Computed values

Q: What does HSEsol give for TlSe-type thallium indium ditelluride?
A: The calculated smallest direct gap is 0.94 eV, the calculated SOC-corrected band gap is 0.70 eV, the crystallographic density Dx is 7.47 g/cm³ and the signed distance to the hull of all other phases (positive above) is -76 meV/atom.
In the lab, TlInTe2 (I4/mcm) shows a band gap of 0.86 eV (indirect).

Task: estimate the DFT-HSE06 result for B3P (R-3m).
Answer: calculated smallest direct gap 4.29 eV

Q: What does DFT-HSE06 give for CoAs2 (P21/c)?
A: The calculated smallest direct gap is 0.40 eV.
When it is measured, the band gap is 0.35 eV (thermal gap, approximate).

Task: estimate the HSEsol result for MoBr2Cl4 (C2/m).
Answer: calculated smallest direct gap 1.41 eV, crystallographic density Dx 3.42 g/cm³ and signed distance to the hull of all other phases (positive above) 63 meV/atom

Q: What does r²SCAN+rVV10 give for sulvanite-type copper vanadium selenide?
A: The calculated smallest direct gap is 1.36 eV.

Q: What does DFT-HSE06 give for BeGeP2 (Pna21)?
A: The calculated smallest direct gap is 1.78 eV.

Q: What does r²SCAN+U+rVV10 give for Ba3Sr4V2O11 (I4/mmm)?
A: The calculated smallest direct gap is 0.97 eV.

Task: estimate the DFT-HSE06 result for K2MnF6 (P-3m1).
Answer: calculated smallest direct gap 5.67 eV

Task: estimate the DFT-r2SCAN result for CaVSiO5 (Cc).
Answer: calculated smallest direct gap 0.62 eV

Q: What does r²SCAN+U give for ScVF6 (Fm-3m)?
A: The calculated smallest direct gap is 1.88 eV.

Q: What does DFT-HSE06 give for CuAsCl (R-3m)?
A: The calculated smallest direct gap is 0.81 eV.

Q: What does DFT-HSE06 give for RBBF (R32)?
A: The calculated smallest direct gap is 7.95 eV.
In the lab, RbBe2(BO3)F2 (R32) shows an optical gap of 8.18 eV (UV absorption edge).

Task: estimate the DFT-HSE06 result for SrPb3Se4 (Pm-3m).
Answer: calculated smallest direct gap 0.84 eV

Q: What does DFT-HSE06 give for RbAuBr6 (F-43m)?
A: The calculated smallest direct gap is 0.47 eV.

Q: What does HSEsol give for CsSb2 (C2/m)?
A: The calculated smallest direct gap is 0.94 eV, the crystallographic density Dx is 5.37 g/cm³ and the signed distance to the hull of all other phases (positive above) is 22 meV/atom.

Task: estimate the HSEsol result for K5Na3S4 (P-42m).
Answer: calculated smallest direct gap 3.37 eV, crystallographic density Dx 1.88 g/cm³ and signed distance to the hull of all other phases (positive above) 51 meV/atom

Q: What does DFT-PBEsol give for tantalum borate (I41/amd)?
A: The calculated smallest direct gap is 3.63 eV.

Task: estimate the DFT-HSE06 result for TmOI (P4/nmm) (remark: 4f levels left out).
Answer: calculated smallest direct gap 4.61 eV

Q: What does r²SCAN+U give for Lu2Cr3O12 (I-4) (no spin)?
A: The calculated smallest direct gap is 2.80 eV.

Q: What does DFT-HSE06 give for cesium thorate (P63/mcm)?
A: The calculated smallest direct gap is 4.94 eV and the calculated SOC-corrected band gap is 4.78 eV.

Task: estimate the DFT-r2SCAN result for NaCaYF6 (P3).
Answer: calculated smallest direct gap 8.60 eV

Task: estimate the DFT-HSE06 result for MgMn2As2 (P-3m1).
Answer: calculated smallest direct gap 1.78 eV and crystallographic density Dx 4.68 g/cm³

Q: What does r²SCAN+U give for Li5Co2F12 (C2)?
A: The calculated smallest direct gap is 1.95 eV.

Task: estimate the DFT-PBE result for CsHgBi (P3121).
Answer: calculated smallest direct gap 0.86 eV

Task: estimate the DFT-HSE06 result for Li2SrSiS4 (I-42m).
Answer: calculated smallest direct gap 3.76 eV
In the lab, it shows a band gap of 3.94 eV (powder, 295 K, diffuse reflectance).

Task: estimate the r²SCAN+D4 result for LuMoO4(IO3) (P-1).
Answer: calculated smallest direct gap 4.01 eV

Task: estimate the DFT-HSE06 result for PbIr2S4 (Fd-3m).
Answer: calculated smallest direct gap 1.05 eV

Q: What does DFT-HSE06 give for BaCoO2 (P3121)?
A: The calculated smallest direct gap is 2.62 eV.

Task: estimate the DFT-HSE06 result for potassium oxide (Fd-3m).
Answer: calculated smallest direct gap 1.03 eV, crystallographic density Dx 1.66 g/cm³ and signed distance to the hull of all other phases (positive above) 91 meV/atom
Experiment gives K2O (CaF2 type, Fm-3m) a density of 2.32 g/cm³.

Task: estimate the DFT-HSE06 result for KCuS (P4/nmm).
Answer: calculated smallest direct gap 1.82 eV

Q: What does DFT-HSE06 give for Ba2SnCl6 (P31m)?
A: The calculated smallest direct gap is 5.00 eV.

Task: estimate the DFT-HSE06 result for cesium calcium iodide (Pm-3m).
Answer: calculated smallest direct gap 5.08 eV